Computed values

barytocalcite BaCa(CO3)2 by r2SCAN -> volume 13.3 Å³ per atom [experimental value: volume 13.32 Å³/atom (diffraction)]